DFT results

formula & symmetry & method & remark & volume [Å³/atom] & experiment \\
\hline
ordered Mg$_{0.75}$Cd$_{0.25}$O & P$\bar{4}$3m & PBEsol & - & 13 & - \\
Al$_{2}$As$_{3}$Ga$_{2}$N & Cm & MACE-MPA-0 (machine-learned potential) & - & 20 & - \\
ordered Al$_{0.75}$In$_{0.25}$P & P$\bar{4}$3m & PBE & - & 22 & - \\
AgPt & P4/mmm & rev-vdW-DF2 & - & 16 & - \\
CdCuTh$_{4}$ & I422 & r2SCAN & - & 28 & - \\
orthorhombic tridymite (O$_{2}$Si) & C222$_{1}$ & WC & - & 14 & volume 15.08 Å³/atom (diffraction) \\
Cd$_{4}$O$_{3}$S & Pm$\bar{3}$m & PBEsol & - & 15 & - \\
bcc Au & - & EAM (force field) & - & 17 & Au (Fm-3m): volume 16.88 Å³/atom (293 K, diffraction) \\
Co$_{3}$FeNi$_{3}$Pd & P$\bar{4}$m2 & PBEsol & - & 11 & - \\
orthorhombic NiGe & Pnma & PBEsol & - & 13 & volume 13.40 Å³/atom (diffraction) \\
AlN$_{6}$Sc$_{5}$ & C2/m & PBEsol & - & 11 & - \\
S & C2 & vdW-DF-cx & doubtful: it relaxed to a cell whose proportions differ from the given one's by over 8% & 21 & S (Fddd): volume 25.76 Å³/atom (298 K, diffraction) \\
2H-GaP & - & PW91 & - & 21 & GaP (F-43m): volume 20.24 Å³/atom (diffraction) \\
Mo$_{3}$TaW$_{2}$ & Cmm2 & PBEsol & - & 16 & - \\
Ga2NAs & Cm & PBE & - & 17 & - \\
NbO$_{10}$Ta$_{2}$V & Pm & revPBE & - & 18 & - \\
rutile-type CrO$_{2}$ & - & PBEsol & - & 9 & volume 9.50 Å³/atom (diffraction) \\
ordered HfS$_{1.25}$Se$_{0.75}$ & Cm & rev-vdW-DF2 & - & 23 & - \\
CdSe$_{2}$Te$_{2}$Zn$_{3}$ & Cmm2 & Stillinger-Weber (force field) & - & 27 & - \\
GeHfO$_{4}$ & Cmmm & PET-MAD-S 1.6 (machine-learned potential) & - & 11 & GeHfO4 (I41/a): volume 10.34 Å³/atom (diffraction) \\
Mn3CoB4 & Pm & PBEsol & - & 8 & - \\
GeO$_{8}$SnTi$_{2}$ & P3 & PBEsol & - & 23 & - \\
Ag$_{2}$CoSn$_{2}$ & P$\bar{6}$m2 & PBEsol & - & 18 & - \\
NSeTa & P2$_{1}$/c & PET-OMat-S (machine-learned potential) & - & 15 & - \\